First-principles data

| Crystal | Symmetry | Case | Theory | Mean atomic volume [A^3/atom] | measured |
|---|---|---|---|---|---|
| laffittite (AgHgAsS3) | - | - | PET-MAD-S 1.6 (machine-learned potential) | 22.8 | volume = 21.86 Å³/atom (diffraction) |
| TaNb2WC2 | #156 | P3m1 ordering, 30% unlike pairs | PET-OMAD-S (machine-learned potential) | 13.4 | - |
| PbSe | #63 | -1.2% strain applied along the [100] axis | rev-vdW-DF2 | 28.5 | unstrained PbSe (Fm-3m): volume = 28.67 Å³/atom (298 K, diffraction) |
| CdGa2O4 | #160 | - | PBEsol | 11.9 | - |
| BaSrCl4 | #123 | - | PBEsol | 29.8 | - |
| IrPtSi2 | #26 | - | PET-MAD-S 1.6 (machine-learned potential) | 14.7 | - |
| ZrTa8AlC6 | #187 | biaxially strained by -0.8% in the (0001) plane | SevenNet-l3i5 (machine-learned potential) | 13.3 | - |
| TiMo2WS8 | #156 | - | PBE+D3(BJ) | 17.5 | - |